Calculations on K3Zn2F7 (I4/mmm) with DD-RSH-CAM yield a calculated electronic band gap of 11.0 eV.
Calculations on Li2Si3O7 (Pbcm) (-0.8% uniaxial strain along [100]) with DD-r2SCANH yield a calculated electronic band gap of 9.8 eV.
With hybrid DFT (HSE06), we obtain for BaCu2O2 (I41/amd) (+1% uniaxial strain along [001]) a calculated electronic band gap of 2.8 eV.
Calculations on In3AlN3As (P3m1) with DFT (PBEsol) yield a calculated electronic band gap of 0.0 eV.
Calculations on Hf5ZrAlAs2 (Amm2) with hybrid DFT (HSE06) yield a calculated electronic band gap of 0.0 eV.
With DFT (PBEsol), we obtain for Ti4N3SO (Cm) ((001)-plane biaxial strain: +1.6%) a calculated electronic band gap of 0.0 eV.
Calculations on NiAuIn (Imma) ([010] axis strained uniaxially by +0.8%) with DFT (PBEsol) yield a calculated electronic band gap of 0.0 eV.
Calculations on Cu2CaGeTe4 (I-42m) with r2SCAN-L yield a calculated electronic band gap of 0.8 eV.
With hybrid DFT (HSE06), we obtain for MgCu2TiTe4 (Fmm2) a calculated electronic band gap of 1.4 eV.
Calculations on BaMg5Au2 (Immm) with OFR2 yield a calculated electronic band gap of 0.0 eV.
With hybrid DFT (HSE06), we obtain for Hf3MoC3N (Amm2) a calculated electronic band gap of 0.0 eV.
With PBEsol+DMFT, we obtain for Ni2Mo3O8 (P63mc) ((0001)-plane biaxial strain: +1%) (remark: doubtful: a label or description may not fit the structure that was computed) a calculated electronic band gap of 0.7 eV. When unstrained Ni2Mo3O8 (polar hexagonal A2Mo3O8 (kamiokite type), P63mc) is measured, the band gap is 1.7 eV (single crystal, optical transmittance).
With MS2, we obtain for fcc Ti a calculated electronic band gap of 0.0 eV. As measured, Ti (P63/mmc) has a band gap of 0 eV (a metal, no gap).
Calculations on Ti3NbC2N2 (R3m) (-3% uniaxial strain along [11-20]) with hybrid DFT (HSE06) yield a calculated electronic band gap of 0.0 eV.
Calculations on CuBSSe (Cc) (+1.6% biaxial strain in the (100) plane, other dimensions held) with sX-LDA yield a calculated electronic band gap of 2.4 eV.
With PBEsol+SOC, we obtain for FePd6Ru (P4/mmm) (remark: doubtful) a calculated electronic band gap of 0.0 eV.